Computed values

| Formula | Space group | System | Functional | Remark | Result | experimental value |
|---|---|---|---|---|---|---|
| trigonal AlGaInSb₃ | P3m1 | - | MACE-MPA-0 (machine-learned potential) | - | elastic stiffness coefficient c44 18.72 GPa; polycrystalline Poisson's ratio ν (Hill average) 0.294; hardness (Vickers, empirical estimate) 3.291 GPa; speed of sound (longitudinal, polycrystalline) 3.860 km/s; S-wave velocity of the polycrystalline material 2.086 km/s; elastic Debye temperature θD 218.6 K | - |
| monoclinic GePb₃S₄ | Cm | pressure: 3 GPa | rev-vdW-DF2 | - | orientationally averaged effective hole mass (harmonic average) 0.218 m_e | - |
| monoclinic GaN₃ScY | Cm | - | GGA-PBEsol | - | computed minimum direct band gap 0.776 eV | - |
| trigonal CdSeTeZn | P3m1 | - | PET-OMat-S (machine-learned potential) | - | heat of formation -0.56 eV per atom | - |
| rhombohedral Al₄P₃Sb | R3m | uniaxial strain ε = +1% along [0001] | GFN1-xTB (tight binding) | - | atomic volume 22.3 Å3/atom | - |
| orthorhombic BCoFe | Ima2 | (001) biaxial strain, ε = -3% | GGA-PBE | - | unit cell dimension a 4.086 Å; b-axis length 4.899 Å; lattice constant c 5.174 Å; ρ_calc 8.053 g/cc; average nearest-neighbor distance 2.102 Å; smallest first-neighbour distance of iron 2.131 Å | - |
| orthorhombic Al₂AsGaP₂ | Imm2 | - | r2SCAN+D3(BJ) | - | computed energy band gap 1.81 eV | - |
| orthorhombic NaO₅V₂ | Pmmn | initialized as orthorhombic Pmn2_1 | r2SCAN meta-GGA | - | computed energy band gap 0.53 eV | optical gap = 0.9 eV (single crystal, 300 K, ellipsometry) |
| trigonal AlGaN₂ | P3m1 | uniaxial strain ε = -0.75% along [112̄0] | LAK | - | computed minimum direct band gap 3.957 eV | - |
| RuCoGeSi | Pmn21 | - | r2SCAN+rVV10 | - | computed energy band gap 0.00 eV | - |
| rhombohedral AsSbSeTe₂ | R3m | - | PET-OMAD-S+D3(BJ) (machine-learned potential) | without LO-TO splitting | highest optical phonon frequency at Γ 194 cm^-1 | - |
| zinc-blende OZn | - | (111) biaxial strain, ε = +3% | DFT-LDA | without LO-TO splitting | highest optical phonon frequency at Γ 379 cm^-1 | unstrained OZn (P63mc): highest zone-centre phonon = 551.7 cm⁻¹ (single crystal, 10 K, inelastic neutron scattering) |